HSE06@PBE predicts that Mg3SeTe2 [P3m1] has a calculated E_gap of 2.58 eV.

optB88-vdW predicts that HfPtS4 [P2/m] ((001) biaxial strain, ε = +0.8%) has a calculated E_gap of 0.60 eV.

PBE gives GaBAsSb [P3m1] a calculated E_gap of 0.00 eV.

Measurements on SnS0.8Se0.2 (alloy, orthorhombic, Pnma) find a smallest direct gap of 1.2 eV (film, UV-Vis transmission). TPSS gives Sn5S4Se [Immm] (+2% biaxial strain in the (001) plane) a calculated E_gap of 0.00 eV.

PBEsol predicts that CoNiGeSi [Pmm2] (ε = -2.25% along [100], all other strain components zero) has a calculated E_gap of 0.00 eV.

When Al0.5Ga1.5O3 (alloy, monoclinic beta, C2/m) is measured, the band gap is 5.15 eV (film, XPS energy loss onset). r2SCAN predicts that Ga3AlO6 [R3] ((0001) in-plane biaxial strain of +1.6%, no out-of-plane cell relaxation) has a calculated E_gap of 3.81 eV.

PBEsol gives Mg2ZnHgSTe3 [Pmm2] ((001) biaxial strain, ε = +1%) a calculated E_gap of 0.57 eV.

PBE predicts that Mn3SnN [R-3m] ((0001) biaxial strain, ε = +0.8%) has a calculated E_gap of 0.00 eV.

PBE predicts that Au5Ag2 [R-3m] ((0001) biaxial strain, ε = +0.75%) has a calculated E_gap of 0.00 eV.

When Si0.5Ge0.5 (alloy, amorphous) is measured, the optical gap is 1.45 eV (film, hydrogenated a-Si,Ge:H, about 50 at.% Ge, glow discharge, Tauc plot). GFN1-xTB (tight binding) gives 2H-SiGe (-1.5% [1-100] uniaxial strain) a calculated E_gap of 0.28 eV.

In the lab, unstrained InP (sphalerite, F-43m) shows a band gap of 1.3 eV. GW (G₀W₀@PBE) gives zinc blende indium(III) phosphide [F-43m] (+0.8% [001] uniaxial strain) a calculated E_gap of 1.14 eV.

r²SCAN+D3(BJ) predicts that WMo3S4Te4 [Pm] (+0.5% biaxial strain in the (001) plane) has a calculated E_gap of 0.00 eV.

r2SCAN predicts that Ge3Si5 [Cmm2] has a calculated E_gap of 0.60 eV.

Experiment gives SnSSe (alloy, P-3m1) a band gap of 1.59 eV (nanostructure, diffuse reflectance). HSE06@PBE predicts that Janus SnSSe [P3m1] has a calculated E_gap of 1.43 eV.

Measurements on Ga3P2Sb (alloy, F-43m) find a band gap of 1.7 eV (film, spectroscopic ellipsometry). PW91 gives Ga3P2Sb [I-4m2] (-4.5% biaxial strain in the (110) plane) a calculated E_gap of 0.24 eV.

PBEsol predicts that Fe5Pt2Ni4Ag [Pmm2] (+2.25% [010]/[001] shear strain) has a calculated E_gap of 0.00 eV.

TPSS gives RuIr [P-6m2] (-3.6% biaxial strain in the (0001) plane, other dimensions held) a calculated E_gap of 0.00 eV.

In experiments on unstrained ZnO (wurtzite, P63mc), the band gap is 3.35 eV (300 K, direct). GW (G₀W₀@PBE) gives B4 zinc(II) oxide (+2% [1-100] uniaxial strain) a calculated E_gap of 1.99 eV.

LDA gives Nb2VN3 [P-3m1] (under 3 GPa) a calculated E_gap of 0.00 eV.

HSE06@PBE gives alpha-molybdenum trichloride ((001) biaxial strain, ε = -1.2%) a calculated E_gap of 2.67 eV.

PBEsol predicts that Zn2SSe [Cm] (+3.6% [001]/[010] shear strain) has a calculated E_gap of 1.53 eV.

LDA gives NbW2CN2 [C2] a calculated E_gap of 0.00 eV.

Experimentally, Ba0.5Sr0.5TiO3 (alloy, Pm-3m) has an optical gap of 3.96 eV (film). HSEsol gives BST50 [P4/mmm] a calculated E_gap of 3.06 eV.

TPSS predicts that Pb3C2Ge [Cmc21] (under 4 GPa) has a calculated E_gap of 0.00 eV.